Simulation summary

According to r2SCAN+D3(BJ), PtTa2S4Se2 (#12) (+1.2% uniaxial strain along [010]) has a unit-cell parameter a of 12.17 Å, a cell length b of 3.346 Å, a c lattice constant of 9.946 Å, a ρ of 7.626 g/cc, a mean nearest-neighbour (NN) spacing of 2.425 Å and a shortest S–neighbor distance in the first coordination shell of 2.322 Å.

At the r2SCAN level, ZrTi3B2 (#2) (-0.75% biaxial strain in the (100) plane) shows a unit-cell parameter a of 5.534 Å, a cell length b of 5.486 Å, a c lattice constant of 6.179 Å, a ρ of 5.139 g/cc, a mean nearest-neighbour (NN) spacing of 2.184 Å and a shortest Zr–neighbor distance in the first coordination shell of 2.465 Å.

At the HSE06 level, Mg3WN4 (#12) (+1% biaxial strain in the (001) plane) shows a unit-cell parameter a of 9.004 Å, a cell length b of 7.193 Å, a c lattice constant of 6.020 Å, a ρ of 5.328 g/cc, a mean nearest-neighbour (NN) spacing of 1.954 Å and a shortest W–neighbor distance in the first coordination shell of 1.858 Å.

At the r2SCAN+D3(BJ) level, TaNbS4 (#160) shows a unit-cell parameter a of 3.342 Å, a c lattice constant of 35.78 Å, a ρ of 5.787 g/cc and a mean nearest-neighbour (NN) spacing of 2.468 Å.

At the PBEsol level, Fe3Ir2PdNi6 (#25) shows a unit-cell parameter a of 3.587 Å, a cell length b of 3.615 Å, a c lattice constant of 10.82 Å, a ρ of 11.96 g/cc, a mean nearest-neighbour (NN) spacing of 2.512 Å and a shortest Ni–neighbor distance in the first coordination shell of 2.450 Å.

According to HSE06, Al4SnSiTe2 (I-4) (+2% biaxial strain in the (001) plane) has a unit-cell parameter a of 6.199 Å, a c lattice constant of 12.00 Å, a ρ of 3.673 g/cc, a mean nearest-neighbour (NN) spacing of 2.560 Å, a shortest Al–neighbor distance in the first coordination shell of 2.458 Å and a longest Al bond length in the first coordination shell of 2.793 Å.

At the r2SCAN level, L10 TiRh (-3% uniaxial strain along [001]) shows a unit-cell parameter a of 2.989 Å, a c lattice constant of 3.292 Å, a ρ of 8.511 g/cc, a mean nearest-neighbour (NN) spacing of 2.679 Å, a shortest Rh–neighbor distance in the first coordination shell of 2.679 Å and a longest Rh bond length in the first coordination shell of 2.989 Å. Experimentally, unstrained TiRh (CuAu type, P4/mmm) has a = 4.173 Å. Experimentally, unstrained TiRh (phase not stated) has a density of 8.31 g/cm³.

At the r2SCAN level, YPdAl5 (#123) shows a unit-cell parameter a of 4.305 Å, a c lattice constant of 6.876 Å, a ρ of 4.302 g/cc, a mean nearest-neighbour (NN) spacing of 2.677 Å, a shortest Y–neighbor distance in the first coordination shell of 2.978 Å and a longest Y bond length in the first coordination shell of 3.044 Å.

At the r2SCAN level, LaPtAlGe (#63) (-2% uniaxial strain along [010]) shows a unit-cell parameter a of 4.364 Å, a cell length b of 17.62 Å, a c lattice constant of 4.362 Å, a ρ of 8.585 g/cc, a mean nearest-neighbour (NN) spacing of 2.675 Å and a shortest Ge–neighbor distance in the first coordination shell of 2.443 Å.

According to r2SCAN+rVV10, As2Ga2S3Te3 (#160) (-0.5% biaxial strain in the (0001) plane) has a unit-cell parameter a of 3.761 Å, a c lattice constant of 56.87 Å, a ρ of 5.494 g/cc, a mean nearest-neighbour (NN) spacing of 2.640 Å, a shortest S–neighbor distance in the first coordination shell of 2.438 Å and a longest S bond length in the first coordination shell of 2.784 Å.

At the HSE06 level, SrCa5Se6 (#12) shows a unit-cell parameter a of 7.350 Å, a cell length b of 12.73 Å, a c lattice constant of 7.349 Å, a ρ of 3.902 g/cc, a mean nearest-neighbour (NN) spacing of 2.961 Å and a conventional unit cell angle β of 109.5 degrees.

At the HSE06 level, CuFeBr2I2 (P1) shows a unit-cell parameter a of 6.307 Å, a cell length b of 6.342 Å, a c lattice constant of 6.948 Å, a ρ of 4.002 g/cc, a mean nearest-neighbour (NN) spacing of 2.450 Å and a shortest Br–neighbor distance in the first coordination shell of 2.361 Å.

At the PBEsol level, Nb3Co8Ni (#156) (at 12 GPa) shows a unit-cell parameter a of 4.572 Å, a c lattice constant of 7.456 Å, a ρ of 9.953 g/cc, a mean nearest-neighbour (NN) spacing of 2.370 Å and a mean distance between the nickel site and the 16 closest atoms of 2.682 Å.

At the r2SCAN level, RuPd3Ni2Si3 (#38) shows a unit-cell parameter a of 3.604 Å, a cell length b of 10.44 Å, a c lattice constant of 6.214 Å, a ρ of 8.838 g/cc and a mean nearest-neighbour (NN) spacing of 2.358 Å.

At the r2SCAN level, L12 Ni3Fe (+3% biaxial strain in the (111) plane) shows a unit-cell parameter a of 3.566 Å, a ρ of 8.504 g/cc, a mean nearest-neighbour (NN) spacing of 2.483 Å, a shortest Ni–neighbor distance in the first coordination shell of 2.483 Å, a longest Ni bond length in the first coordination shell of 2.559 Å and a lattice strain Δd/d0 of the (111) planes of -1.617 %. In the lab, unstrained Ni3Fe (Pm-3m) shows a = 3.545 Å (295 K).

According to HSE06, RuGa2 (#70) (+0.5% biaxial strain in the (001) plane) has a unit-cell parameter a of 4.750 Å, a cell length b of 8.213 Å, a c lattice constant of 8.654 Å, a ρ of 9.464 g/cc, a mean nearest-neighbour (NN) spacing of 2.553 Å and a shortest Ga–neighbor distance in the first coordination shell of 2.553 Å. Measurements on RuGa2 (orthorhombic TiSi2 type, Fddd) find a = 8.19, c = 8.712 Å (ceramic, powder XRD, on the paper's own axes).